Simulation summary

monoclinic BeZn3Te2S2 (C2) by TASK (remark: doubtful) -> electron effective mass 0.31 mₑ
La4Co3IrGe4 (I-42m) by DFT-PBEsol -> computed energy gap 0.00 eV
orthorhombic Ba2Sr3Pd (Immm), (001) in-plane biaxial strain of -0.8% by MS0 -> volume 51.4 Å³ per atom
delafossite copper indium oxide (R-3m), -0.75% [11-20] uniaxial strain by MACE-MPA-0 (machine-learned potential) -> volume 14.4 Å³ per atom [observed: unstrained CuInO2 (R-3m): volume 13.60 Å³/atom (diffraction)]
rhombohedral NaLuSe2 (R-3m) by PET-OMat-S (machine-learned potential) -> volume 25.1 Å³ per atom
tetragonal ordered RuRh2In0.5Ga2.5 (I4/mmm) by DFT-PBEsol -> B_0 209 GPa
cubic double perovskite strontium aluminum tantalate, at 5 GPa by DD-PBE0 -> computed smallest direct gap 5.780 eV
trigonal KAgZrF6 (P312) by DFT-PBEsol -> C33 19.20 GPa, C44 9.99 GPa, ν_VRH 0.345, longitudinal sound velocity v_l (polycrystalline) 3.020 km/s, S-wave velocity of the polycrystalline material 1.469 km/s, Debye temperature Θ_D from the average sound velocity 185.5 K